formula & symmetry & method & longitudinal sound speed [km s⁻¹] & transverse acoustic velocity [km s⁻¹] & θ$_D$ [K] & lab value \\
\hline
Cs2CuCl4 & Pnma & vdW-DF3-opt2 & 2.56 & 1.24 & 129 & - \\
A15 V$_3$Ir & - & MS2 & 6.43 & 3.57 & 496 & Debye temperature 445 K (A15) \\
rock-salt LiCl & - & vdW-DF2 & 5.42 & 3.13 & 394 & longitudinal speed of sound 5.26 km/s (298 K), transverse speed of sound 3.052 km/s (rock salt, 295 K, Hill average of single-crystal constants, ultrasonic pulse), Debye temperature 422 K (calorimetric, limit T to 0 K) \\
LuNiC$_2$ & Amm2 & r2SCAN+D4 & 5.92 & 3.45 & 502 & LuNiC2 (monoclinic CDW superstructure, Cm): Debye temperature 500 K (single crystal, calorimetric, low temperature specific heat) \\